Crystal & Symmetry & Functional & Bulk modulus [GPa] & experimental value \\
\hline
TmAu$_{2}$ & I4/mmm, no. 139 & r2SCAN meta-GGA & 118 & - \\
K3MoO5 & C2/c & r2SCAN+U & 26 & - \\
LaPd2 & Cmcm & r2SCAN meta-GGA & 97 & - \\
Y3Zr2Sn3 & P63/mcm & r2SCAN meta-GGA & 83 & - \\
Rb$_{2}$Pb$_{2}$Ti$_{2}$O$_{7}$ & P-3m1, no. 164 & r2SCAN meta-GGA & 37 & - \\
Bi2Sb2S3 & R-3m & r2SCAN+rVV10 & 36 & - \\
InTeCl & P2$_{1}$3, no. 198 & r2SCAN+rVV10 & 28 & - \\
CsScO$_{2}$ & R-3m, no. 166 & r2SCAN meta-GGA & 102 & - \\
CuZn$_{4}$S$_{4}$Cl & P2$_{1}$3, no. 198 & r2SCAN+rVV10 & 69 & - \\
ordered Fe$_{3}$Sn$_{0.5}$Ge$_{0.5}$ & P-6m2, no. 187 & r2SCAN meta-GGA & 129 & - \\
Sc$_{4}$Sn$_{3}$O$_{12}$ & P-1, no. 2 & r2SCAN meta-GGA & 188 & - \\
FeNiP & P4/nmm, no. 129 & r2SCAN meta-GGA & 161 & - \\
AlO(OH) & P21/m & r2SCAN+rVV10 & 135 & AlO(OH) (Pmn21): bulk modulus 162.9 GPa (single crystal, Brillouin scattering) \\
ZnIn$_{3}$As$_{3}$Se & R3m, no. 160 & r2SCAN+rVV10 & 60 & - \\
Na$_{7}$AgSi$_{8}$O$_{8}$N$_{8}$ & P1, no. 1 & r2SCAN+rVV10 & 120 & - \\
CuScHf$_{3}$Ge$_{4}$Se$_{12}$ & R3m, no. 160 & r2SCAN+D4 & 32 & - \\
In2W2N3 & P-6m2 & r2SCAN+rVV10 & 179 & - \\
Cu$_{2}$CdGeSe$_{2}$S$_{2}$ & C2, no. 5 & r2SCAN+rVV10 & 74 & - \\
Cd$_{2}$B$_{2}$O$_{5}$ & P-1, no. 2 & r2SCAN meta-GGA & 110 & - \\
Li$_{2}$ZnGeO$_{4}$ & Pc, no. 7 & r2SCAN meta-GGA & 91 & - \\
WO3 & Fd-3m & r2SCAN meta-GGA & 137 & WO3 (P21/c): bulk modulus 27 GPa \\
pyrochlore Y$_{2}$Ru$_{2}$O$_{7}$ & - & r2SCAN meta-GGA & 208 & - \\
NaB$_{3}$As & P-3m1, no. 164 & r2SCAN meta-GGA & 56 & - \\
tetragonal Be$_4$AgCu$_3$ & P4/mmm & r2SCAN meta-GGA & 146 & - \\
InGa3Te4 & P2/m & r2SCAN+rVV10 & 22 & - \\
NaCa$_{3}$SbO$_{6}$ & R-3c, no. 167 & r2SCAN meta-GGA & 101 & - \\
Fe3Co8Ni12B6 & Fm-3m & r2SCAN meta-GGA & 237 & - \\
Mn6In2O9 & P-31m & r2SCAN meta-GGA & 140 & - \\
Mo$_{5}$N$_{3}$ & P6$_{3}$/mmc, no. 194 & r2SCAN meta-GGA & 337 & - \\
CaCu3O4 & Pm-3n & r2SCAN meta-GGA & 168 & - \\
YVO$_{4}$ & I4$_{1}$/amd, no. 141 & r2SCAN+U & 139 & bulk modulus 138 GPa \\
MnSc$_{5}$Nb$_{6}$O$_{24}$ & P-1, no. 2 & r2SCAN meta-GGA & 180 & - \\